Computed values

tetragonal rutile vanadium dioxide by GGA-PBEsol -> average DOS within approximately ±0.2 eV of the Fermi level 0.503 states/eV per atom, spin polarization around the Fermi energy 82.88 %, max. atomic spin moment m<sub>s</sub> 1.015 μ_B
Ba<sub>2</sub>TiO<sub>3</sub>F<sub>2</sub> (P4/nmm) by HSE -> m<sub>e</sub>* 0.87 mₑ
Mn<sub>4</sub>IrRhSi<sub>2</sub> (P-4m2) by GGA-PBEsol -> crystallographic density D<sub>x</sub> 9.975 g/cm³, mean nearest-neighbour distance 2.486 Å, unit-cell edge length a 4.066 Å, lattice parameter c 5.751 Å, mean Mn-site bond distance (CN = 8) 2.490 Å
C<sub>3</sub>H<sub>9</sub>In (P4<sub>2</sub>/n) by r²SCAN+D3(BJ) -> softest optical mode frequency at q = 0 (negative if unstable) -96.12 cm⁻¹
lutetium chloride (Pmmn) by rev-vdW-DF2 -> onset of the high-absorption region (α ≥ 10/μm) 4.228 eV, reflectance at 589 nm 11.39 %, refractive index at 589 nm 2.019, k at 589 nm 0.000, refractive index at 193 nm 2.180, k at 193 nm 0.662
Ni<sub>7</sub>Cd (Fm-3m) by GGA-PBEsol -> ΔH<sub>f</sub> 0.11 eV atom⁻¹
Mn<sub>2</sub>Ti<sub>2</sub>CSi<sub>2</sub> (I4/mmm) by r²SCAN (remark: doubtful) -> bulk modulus K 148 GPa
In<sub>2</sub>ZrSe<sub>3</sub> (P2<sub>1</sub>/m) by rev-vdW-DF2 -> V/N 27.2 Å3/atom
NbAl<sub>6</sub> (C2/m), -1.6% uniaxial strain along [001] by GGA-PBEsol -> V/N 16.3 Å3/atom
Ta<sub>3</sub>O<sub>8</sub> (Pmma), +0.75% uniaxial strain along [010] by LDA -> average DOS within approximately ±0.4 eV of the Fermi level 0.401 states/eV per atom
MnPdN<sub>2</sub> (I-42d) by GGA-PBEsol -> V/N 10.9 Å3/atom
C9H5F3MoO3 (P1) by HSE06+D3(BJ) -> computed band gap 4.20 eV
As<sub>2</sub>SeS<sub>2</sub>O<sub>2</sub> (C2/c) by r²SCAN-L -> reciprocal of the direction-averaged inverse hole effective mass 0.684 mₑ
LiAlSiGeO<sub>6</sub> (P2), +0.5% biaxial strain in the (010) plane by PBE0 -> computed lowest direct band-gap energy E<sub>dir</sub> 7.190 eV
MgLuPd<sub>4</sub>In<sub>2</sub> (R-3m), +1.5% uniaxial strain along [0001] by r²SCAN -> V/N 17.7 Å3/atom
orthorhombic magnesium silicon nitride, +0.8% uniaxial strain along [001] by HSE -> V/N 10.6 Å3/atom
Zn<sub>2</sub>SnAs<sub>3</sub> (Cm), Cm order by r²SCAN -> V/N 24.1 Å3/atom
Te (C2/c) by SOGGA -> average DOS within approximately ±0.4 eV of the Fermi level 0.288 states/eV per atom
HfOI<sub>2</sub> (R3m), at 0.5 GPa by vdW-DF-cx -> computed band gap 1.07 eV
Ti<sub>2</sub>Cd (P6<sub>3</sub>/mmc) by GGA-PBEsol -> stiffness matrix element C13 39.55 GPa, stiffness matrix element C33 167.9 GPa, stiffness matrix element C44 37.24 GPa, max. atomic spin moment m<sub>s</sub> 0.745 μ_B, ν<sub>H</sub> 0.313, longitudinal sound speed in the polycrystalline material 4.888 km s⁻¹
Mn<sub>2</sub>Fe<sub>5</sub>Zn (I4/mmm) by HSE12 (remark: doubtful: it relaxed to a cell whose proportions differ from the given one's by over 8%) -> net magnetic moment μ 2.95 μB/atom
V<sub>2</sub>Mn<sub>3</sub>Co (R-3m) by r²SCAN -> average DOS within approximately ±0.2 eV of the Fermi level 1.077 states/eV per atom
AmI2 (P21/c) by r²SCAN -> V/N 41.1 Å3/atom [experiment: volume 41.68 Å³/atom (diffraction)]
ZrSi<sub>6</sub>CGe<sub>6</sub> (R3m) by GGA-PBEsol -> average DOS within approximately ±0.4 eV of the Fermi level 0.313 states/eV per atom